Calculated properties

cubic HfCaF6 was studied in DD-r²SCANH with spin-orbit coupling, where its excess of the least direct gap over the band gap by DD-r2SCANH equals 0.00 eV.
Within r²SCAN+U+rVV10, MnBr2 in I-42d, No. 122 is found to have a computed least direct gap of 4.22 eV. Experiment gives MnBr2 (P-3m1) a band gap of 5.1 eV (film, 2 layers, 1.7 K, scanning tunnelling spectroscopy).
Within r²SCAN+U, NbFeCl6 in C2, No. 5 (remark: the magnetic order is undecided) is found to have a largest atomic moment of 3.56 μB, a magnetisation of 0.00 T and a lead of parallel spins over the best other order of -8 meV per magnetic atom.
BaZnI4 in I41/a was studied in HSEsol, where its computed least direct gap equals 3.70 eV, its density equals 4.98 g/cm³ and its energy above competing phases equals 29 meV/atom.